Q: What does r²SCAN+SOC give for the (010) face of orthorhombic WP (slab thickness = 6.5 Å)?
A: The work function is 4.65 eV.

Task: estimate the DFT-r2SCAN result for Sc8C2TeSeS2 (C2/m).
Answer: density of states within about 0.4 eV of the Fermi level 0.577 states/eV per atom and energy of mixing from Sc4CSeS and Sc4CTeS in the Imma structure -0.932 meV/atom

Q: What does MACE-MPA-0 (machine-learned potential) give for Na2LiSc6Nb3N12 (Fmm2, #42)?
A: The transverse speed of sound in a polycrystal is 4.855 km/s and the elastic Debye temperature is 708.9 K.

Task: estimate the PBEsol+DMFT result for a neutral manganese vacancy (next to 6 Mn) in Nb3Mn8Si (P3m1, #156) (cell size N_atoms = 36).
Answer: largest lasting moment of a d shell in the paramagnet 1.911 μB and largest instantaneous moment of a d shell 2.738 μB

Task: estimate the SG4 result for Lu4Hf3O12 (P-1, #2).
Answer: theoretical smallest direct gap 4.358 eV

Q: What does DFT-HSE06 give for the (100) face of HfNb2TiO8 (Imm2, #44) (slab thickness = 10.1 Å) (remark: doubtful: it includes the strain energy of another functional's geometry)?
A: The surface energy is 0.63 J/m².

Q: What does PET-OMat-S (machine-learned potential) give for a neutral Te-on-S antisite in Cd2Zn2STe3 (Pm) (32-atom cell, from the pure elements)?
A: The formation energy is 0.52 eV.

Task: estimate the DFT-PBEsol result for MoRh2Al (P4/mmm).
Answer: elastic Debye temperature 523.9 K

Task: estimate the DFT-PBEsol result for La3Au3AlGa5 (Cm, #8).
Answer: volume 21.5 Å³ per atom

Q: What does DFT-r2SCAN give for a neutral molybdenum vacancy in NbMoO4 (I-4m2, #119) (30-site supercell, all Δμ = 0 relative to the elemental phases)?
A: The formation energy is 0.88 eV.

Q: What does DFT-PBEsol give for η-AuSn4 (Ccce)?
A: The volume is 24.8 Å³ per atom.
In the lab, AuSn4 (Aea2) shows a volume of 24.84 Å³/atom (diffraction).

Task: estimate the HISS result for gallium substituting for zinc in ScAuZnIn (F-43m, #216) (1 of 8 replaced).
Answer: density of states within about 0.4 eV of the Fermi level 0.281 states/eV per atom

Q: What does HISS give for the (010) surface of MoRhP (Pnma) (7.8 Å film)?
A: The work function is 4.79 eV.

Q: What does DFT-r2SCAN give for a neutral tantalum vacancy (site 2 of 4) in Ta4NbCN4 (P3m1, #156) (40-site supercell, all Δμ = 0 relative to the elemental phases)?
A: The formation energy is 3.82 eV.

Task: estimate the DFT (LDA) result for tin substituting for gallium (5-fold site) in KGa3 (F222, #22) (1 of 18 replaced) (remark: doubtful: the k-points may have missed a band edge, or a crossing of bands).
Answer: theoretical widest gap near the Fermi level 0.200 eV

Q: What does HSE12 give for the (11-20) surface of HfTiInN (P-3m1) (7.9 Å film)?
A: The work function is 3.36 eV.